First-principles data

We ran PET-MAD-S 1.6+D3(BJ) (machine-learned potential) on HfCl4 (space group P2/c) (-1% axial strain in the [100] direction) and found that its strain energy is 0.156 meV atom⁻¹ and its uniaxial stress (tension positive) is -0.202 GPa.

When YIn4N5 (space group I4/m) (+1.5% biaxial strain in the (001) plane) is calculated with r2SCAN, the ε_zz (z normal to the (001) plane) is -1.274 %.

When Ba2SnTiO6 (space group Amm2) is calculated with HSE06+D3(BJ), the theoretical band gap E_g is 3.92 eV.

When GaInO3 (space group Cm) (-0.75% axial strain in the [010] direction) is calculated with PET-OMat-S (machine-learned potential), the strain energy is 0.383 meV atom⁻¹ and the uniaxial stress (tension positive) is -1.316 GPa.

When ω-Ti (external pressure of 2 GPa) is calculated with PBEsol (remark: doubtful: the average over energy may be far from the value at the Fermi level itself, and can even change the other way), the density of states within about 0.2 eV of the Fermi energy is 0.962 states/eV per atom.

When Al2NP (space group Amm2) is calculated with LDA, the atomic volume is 15.6 Å3/atom.

We ran PBEsol on β-Nb2N (+2.4% (0001) biaxial strain) and found that its unit cell dimension a is 5.389 Å, its lattice parameter c is 4.851 Å, its mass density is 8.159 g/cc, its ⟨d_NN⟩ is 2.165 Å, its shortest N–neighbor distance in the first coordination shell is 2.164 Å and its maximum distance from N to its first-shell neighbors is 2.169 Å. As measured, unstrained Nb2N (P-31m) has a = 5.267, c = 4.987 Å. As measured, unstrained Nb2N (hexagonal, P63/mmc) has a density of 8.31 g/cm³ (theoretical density).

We ran PET-MAD-S 1.6 (machine-learned potential) on SnCs2As2 (space group Ibam) and found that its atomic volume is 40.7 Å3/atom. Measurements on SnCs2As2 (Ibam) find a volume of 39.40 Å³/atom (diffraction).

We ran LDA on Al3PAs2 (space group Imm2) (+1% axial strain in the [010] direction) and found that its theoretical minimum direct band gap is 1.545 eV.

When Al2PAs (space group P3m1) is calculated with GW (G0W0@LDA), the theoretical band gap E_g is 2.22 eV.

We ran PBEsol on CuPt-ordered In2AsSb (space group R3m) and found that its density of states at the Fermi level is 0.024 states/eV per atom.

We ran r2SCAN on Au2PbS3 (space group Cc) (+1% uniaxial strain along [010]) and found that its theoretical band gap E_g is 0.43 eV.

We ran GW (G0W0@PBE) on SiSn (space group P-6m2) and found that its theoretical minimum direct band gap is 0.530 eV.

When BiTaK2O6 (space group Amm2) is calculated with MACE-MPA-0 (machine-learned potential) (remark: without LO-TO splitting), the highest Γ-point phonon frequency is 695 cm⁻¹.

When SnWS4 (space group Imma) (-2% (001) biaxial strain) is calculated with MACE-MPA-0 (machine-learned potential), the atomic volume is 21.6 Å3/atom.

When GeCS4 (space group I-4) is calculated with PBEsol, the elastic constant C13 is 31.19 GPa, the elastic constant C33 is 61.19 GPa, the elastic constant C44 is 37.46 GPa, the Poisson's ratio (Voigt–Reuss–Hill average) is 0.211, the aggregate compressional wave velocity V_P is 4.706 km/s and the S-wave velocity of the polycrystalline material is 2.848 km/s.

When CaSc2Si2 (space group P4mm) is calculated with PET-OMAD-S (machine-learned potential), the elastic constant C44 is 2.05 GPa.

We ran GFN1-xTB (tight binding) on Ge9Si (space group I-4m2) (+0.75% shear strain between [100] and [001]) and found that its strain energy is 0.172 meV atom⁻¹ and its tangential stress is 0.303 GPa.

When Ga2S3 (space group Imm2) is calculated with LDA, the unit cell dimension a is 3.613 Å, the length of lattice vector b is 10.87 Å, the lattice parameter c is 5.186 Å, the mass density is 3.842 g/cc, the ⟨d_NN⟩ is 2.232 Å and the shortest S–neighbor distance in the first coordination shell is 2.192 Å. Experiment gives Ga2S3 (α, monoclinic, Cc) a density of 3.74 g/cm³.

When Sr6Li2SbAsO12 (space group R-3) (+1.6% (11-20) biaxial strain) is calculated with PET-OMat-S (machine-learned potential), the atomic volume is 14.3 Å3/atom.

When GeSi3C3Sn (space group Pmm2) (-1.5% uniaxial strain along [100]) is calculated with TPSS, the density of states within about 0.2 eV of the Fermi energy is 0.156 states/eV per atom.

We ran PBE0@PBE on LiNO3 (space group R-3c) and found that its theoretical minimum direct band gap is 6.402 eV.

We ran PBEsol on a freestanding sheet of SnTiS4 and found that its density of states within about 0.2 eV of the Fermi energy is 0.142 states/eV per atom.

We ran PBE on V2HgP4O14 (space group P-1) (-2% (010) biaxial strain) and found that its largest local spin magnetic moment μ_spin is 1.419 Bohr magnetons.

We ran GFN1-xTB (tight binding) on GeSi5N8 (space group Pm) (-1.6% (001) biaxial strain) and found that its atomic volume is 11.4 Å3/atom.

We ran r2SCAN on AgAu3Mn4O12 (space group Im-3) and found that its net magnetization is 0.70 μ_B/atom.

When VHfO4 (space group Pc) (+1% (001) biaxial strain) is calculated with PET-OMat-S (machine-learned potential), the strain energy is 2.380 meV atom⁻¹ and the average in-plane normal stress (+ tensile, − compressive) is 3.481 GPa.

When Ti3ZrSi4 (space group Pm) (+2% (100) biaxial strain) is calculated with PBEsol, the density of states within about 0.4 eV of the Fermi energy is 0.408 states/eV per atom, the strain energy is 11.23 meV atom⁻¹ and the average in-plane normal stress (+ tensile, − compressive) is 5.923 GPa.

We ran PET-OMat-S (machine-learned potential) on AlGa4P2As3 (space group I-4m2) and found that its B_0 is 66 GPa.

We ran PBEsol on NiIr (space group P4/mmm) (constrained to the CoNi lattice) and found that its net magnetization is 0.00 μ_B/atom.

When NiLa2SiO6 (space group P-1) is calculated with PW91 (remark: doubtful), the hole effective mass m_h* harmonically averaged over directions is 3.457 m₀.

We ran SCAN on RuIr3O8 (space group Cmmm) and found that its atomic volume is 10.5 Å3/atom.